DFT results

Q: What does HSE06 give for Ga₂MgSiN₄ (space group Pmm2) (on the lattice of MgGa2GeN4)?
A: The computed band gap is 2.6 eV.

Q: What does HSE12+SOC give for GaInS₃ (space group Cmc2₁) (-0.75% biaxial strain in the (010) plane)?
A: The computed band gap is 3.2 eV.
Measurements on unstrained GaInS3 (P61) find a band gap of 2.73 eV (imaging spectroscopic ellipsometry).

Task: estimate the mBEEF result for IrSrNaH₆ (space group F4̄3m).
Answer: atomic volume 12 Å3/atom

Task: estimate the PBEsol result for InNa₃P₂ (space group Ibam) (-2% biaxial strain in the (001) plane) (remark: without LO-TO splitting).
Answer: highest phonon wavenumber at q = 0 (without LO–TO splitting) 291 1/cm

Task: estimate the MACE-MPA-0 (machine-learned potential) result for Ag₄NaBr₅ (space group I4/mmm) (-1.6% biaxial strain in the (001) plane).
Answer: lowest zone-center optical phonon frequency (negative if imaginary) 20.93 1/cm

Task: estimate the PET-MAD-S 1.6 (machine-learned potential) result for Al₂InSc₂N₅ (space group R3̄m).
Answer: elastic modulus C44 142.8 GPa, Hill-averaged Poisson ratio 0.221, longitudinal sound velocity vl (polycrystalline) 8.941 km/s, transverse wave speed cT in a polycrystalline solid 5.353 km/s and Debye temperature derived from elastic moduli 810.1 K

Q: What does r²SCAN give for Nb₂NaRbO₆ (space group Pm)?
A: The enthalpy of formation is -2.7 eV/atom.

Q: What does optB88-vdW give for La2ZnCd (space group Pmm2) (on the lattice of La2ZnIn)?
A: The DOS within ~0.2 eV of EF is 1.096 states/eV per atom and the ⟨vF⟩ is 2.812 10⁵ m/s.

Task: estimate the HSE06 result for PbBi2SnO6 (space group R3).
Answer: computed minimum direct band gap 3.553 eV

Task: estimate the PET-OMAD-S (machine-learned potential) result for AlNaS₂ (space group I4̄2d) (remark: without LO-TO splitting).
Answer: highest phonon wavenumber at q = 0 (without LO–TO splitting) 444 1/cm

Task: estimate the r²SCAN result for BeMg3Se4 (space group I-42m) (on the lattice of BeMg3S4) (remark: without LO-TO splitting).
Answer: highest phonon wavenumber at q = 0 (without LO–TO splitting) 559 1/cm

Q: What does r²SCAN give for PtMn (space group P4/mmm)?
A: The cell length a is 2.840 angstrom, the cell parameter along the c axis is 3.661 angstrom, the theoretical density is 14.06 g/cm3, the average nearest-neighbor distance ⟨dNN⟩ is 2.718 angstrom, the shortest Pt nearest-neighbour distance is 2.718 angstrom and the maximum distance from Pt to its first-shell neighbors is 2.840 angstrom.
Experimentally, PtMn (P4/mmm) has a = 2.827 Å (β1, primitive tetragonal, 50 at.% Pt, c/a = 1.298, X-ray diffraction).

Q: What does r²SCAN+rVV10 give for VTiSi (space group P4/nmm) (-1% uniaxial strain along [100])?
A: The DOS within ~0.2 eV of EF is 0.507 states/eV per atom.

Task: estimate the r²SCAN result for InLuO₂F₂ (space group Pc).
Answer: mean clamped-ion dielectric constant 3.317 and polarization-averaged long-wavelength refractive index 1.821

Task: estimate the MACE-MPA-0 (machine-learned potential) result for CsKPb2O3 (space group C2).
Answer: enthalpy of formation -1.4 eV/atom

Q: What does r²SCAN give for BiIn₄Sb₃ (space group P4̄3m) (+2.4% uniaxial strain along [001]) (remark: without LO-TO splitting)?
A: The highest phonon wavenumber at q = 0 (without LO–TO splitting) is 167 1/cm.

Task: estimate the HSE06 result for ThSrBr₆ (space group R3̄) (-1% biaxial strain in the (0001) plane).
Answer: computed minimum direct band gap 5.557 eV

Q: What does LDA give for Al₃P₂As (space group Imm2)?
A: The lowest zone-center optical phonon frequency (negative if imaginary) is 106.9 1/cm, the mean clamped-ion dielectric constant is 8.710 and the polarization-averaged long-wavelength refractive index is 2.951.

Task: estimate the LDA result for WTaSiC₃ (space group P3m1).
Answer: DOS within ~0.2 eV of EF 0.408 states/eV per atom

Task: estimate the PBEsol result for Mn2Fe2In3Ga (space group Fmmm) (remark: not the ground state).
Answer: atomic volume 15 Å3/atom

Q: What does HSE06 give for BeRb₂Cs₂P₂ (space group R3̄m)?
A: The elastic modulus C33 is 33.83 GPa, the elastic modulus C44 is 3.55 GPa, the Hill-averaged Poisson ratio is 0.327, the longitudinal sound velocity vl (polycrystalline) is 2.746 km/s, the transverse wave speed cT in a polycrystalline solid is 1.393 km/s and the Debye temperature derived from elastic moduli is 137.3 K.

Q: What does optB86b-vdW give for Mn₂Pd₂Sr₂SiGe₃ (space group C2)?
A: The net spin moment is 0.6 Bohr magnetons per atom.

Task: estimate the HSE06 result for CsKZrF6 (space group P312).
Answer: computed minimum direct band gap 8.877 eV

Q: What does PBEsol give for Bi₂Mn₂Ba (space group I4/mmm) (at 0.5 GPa)?
A: The net spin moment is 0.0 Bohr magnetons per atom.

Q: What does PET-OMat-S (machine-learned potential) give for MoVTa₁₀ (space group C2/m)?
A: The K0 is 189 GPa.

Q: What does PBEsol give for KO (potassium peroxide) (space group C2/m)?
A: The computed minimum direct band gap is 2.302 eV.

Q: What does MACE-MPA-0 (machine-learned potential) give for L12 Fe3Pt (space group Pm-3m) (+3% biaxial strain in the (111) plane, other dimensions held) (remark: without LO-TO splitting)?
A: The highest phonon wavenumber at q = 0 (without LO–TO splitting) is 202 1/cm.

Q: What does r²SCAN+rVV10 give for PtCoF₆ (space group R3̄) (+0.8% biaxial strain in the (10-10) plane)?
A: The net spin moment is 0.4 Bohr magnetons per atom.

Task: estimate the PET-MAD-S 1.6+D3(BJ) (machine-learned potential) result for Al₅AsSb₄ (space group Cm).
Answer: Voigt–Reuss–Hill shear modulus 29.91 GPa, modulus of elasticity (Hill average) 75.94 GPa, Hill-averaged Poisson ratio 0.270, empirical Vickers hardness estimate 4.516 GPa, longitudinal sound velocity vl (polycrystalline) 4.761 km/s and transverse wave speed cT in a polycrystalline solid 2.675 km/s

Task: estimate the LDA result for TiPtAl2 (space group P4/mmm) (on the lattice of TiCuAl2).
Answer: DOS within ~0.2 eV of EF 0.488 states/eV per atom and ⟨vF⟩ 4.820 10⁵ m/s

Task: estimate the BLYP result for ZnBa₂F₆ (space group P3̄m1) (+1.5% uniaxial strain along [0001], other dimensions held).
Answer: computed band gap 5.9 eV

Task: estimate the HSE06 result for HfCaSb₂ (space group R3m) (on the lattice of CaTiSb2).
Answer: computed band gap 0.0 eV